Simulation summary

orthorhombic Zn₂HgS₃ [#43]
functional: HSE06
calculated band-gap energy: 2.1 eV

orthorhombic Au₄Sb₂O₅ [#52]
functional: HSE06
calculated band-gap energy: 2.3 eV

CsPOS2 [Immm]
functional: diffusion Monte Carlo on cohesion (with LDA's fixed nodes, against r2SCAN+rVV10)
DMC correction to the cohesive energy: -0.13 eV per atom

hexagonal Mn₅Ge₃ [#193]
functional: r2SCAN
maximum on-site magnetic moment: 3.47 μB
μ_0M_s: 1.60 T
magnitude of the spin polarization at the Fermi level: 10 %
magnetic energy difference ΔE = E_other − EFM (lowest-energy other order): 13 meV per magnetic atom
experimental value: ordered moment = 2.35 μB (hexagonal Mn5Si3-type (D8_8), powder, for Mn, 50 K, vibrating sample magnetometry), saturation magnetisation = 1.343 T (bulk material)

monoclinic CuI₂O₆ [#11]
functional: r2SCAN+rVV10
enthalpy of formation: -0.5 eV per atom
experimental value: CuI2O6 (phase not stated): formation enthalpy = -389.5 kJ/mol, or -0.4485 eV/atom (298 K)

monoclinic Rb₂GeS₃ [#12]
functional: HSE06
calculated smallest direct gap: 3.48 eV

monoclinic KAsO₂ [#9]
functional: HSE06
calculated smallest direct gap: 4.57 eV

monoclinic Ni₂Zr₆N [#12]
functional: r2SCAN
ρ: 6.96 g/cm³
formation energy with respect to competing phases: 11 meV atom⁻¹
energy of cohesion: 6.03 eV per atom
N(EF): 0.72 per eV per atom